DFT results

crystal & space group & theory & volume per atom [Å³/atom] & observed \\
\hline
Ti5Pd4Cu & Pmmm & DFT (r2SCAN) & 15.2 & - \\
Tm2Ni3B6 & Cmmm & DFT (r2SCAN) & 10.2 & - \\
Sr4Pd5PtP6 & Immm & DFT (r2SCAN) & 19.1 & - \\
Cs2Np2S5 & Cmce & r2SCAN+rVV10 & 27.4 & - \\
La2Pd6AuB & C2/m & DFT (r2SCAN) & 19.0 & - \\
Zr7Zn & Fm-3m & DFT (r2SCAN) & 22.2 & - \\
La3Ce2NpN6 & C2/m & DFT (r2SCAN) & 17.1 & - \\
BaGe2F6 & C2/c & DFT (r2SCAN) & 17.8 & - \\
Ca5Sn4 & Pnma & DFT (r2SCAN) & 31.0 & - \\
NdPmBr3 & C2/m & r2SCAN+rVV10 & 31.6 & - \\
Ti5Ir6Al & Immm & DFT (r2SCAN) & 14.6 & - \\
PaIO6 & R-3 & DFT (r2SCAN) & 15.2 & - \\
In2Ti3Se6 & P-1 & DFT (r2SCAN) & 24.3 & - \\
La2Pd4PtSn3 & P-4m2 & DFT (r2SCAN) & 21.9 & - \\
HfRh5In4 & P4/mmm & DFT (r2SCAN) & 16.6 & - \\
Sc4Sn2N & I4/mmm & DFT (r2SCAN) & 20.4 & - \\
Y4Pd15In & P4/mmm & DFT (r2SCAN) & 16.9 & - \\
YNbC2 & R-3m & DFT (r2SCAN) & 13.2 & - \\
manganese dioxide & Pbcn & r2SCAN+U & 9.1 & MnO2 (P42/mnm): volume 9.21 Å³/atom (diffraction) \\
Ca3AsP & P21/c & r2SCAN+rVV10 & 26.4 & - \\
Rb5AuBr4 & I4/mmm & r2SCAN+rVV10 & 40.1 & - \\
Y4CuAu3 & Pmm2 & DFT (r2SCAN) & 23.3 & - \\
Tl2Zn2PuTe4 & C2/m & r2SCAN+rVV10 & 31.0 & - \\
Mg3Ga4 & Immm & DFT (r2SCAN) & 18.4 & - \\
Ba2HOI & C2/m & r2SCAN+rVV10 & 28.1 & - \\
NaLaCu2F8 & I422 & r2SCAN+U & 13.3 & - \\
Pd3Pt7Cu2 & P2/m & DFT (r2SCAN) & 14.9 & - \\
YMgPd4Ga2 & P4/mmm & DFT (r2SCAN) & 16.4 & - \\
SrNpO2(SeO3)2 & P-1 & DFT (r2SCAN) & 16.4 & - \\
RbTlSnCl6 & P-31c & r2SCAN+rVV10 & 31.8 & - \\
NaNpVCl6 & P-31c & r2SCAN+U & 26.6 & - \\
Sr2Pd4In3Ge & P-4m2 & DFT (r2SCAN) & 22.7 & - \\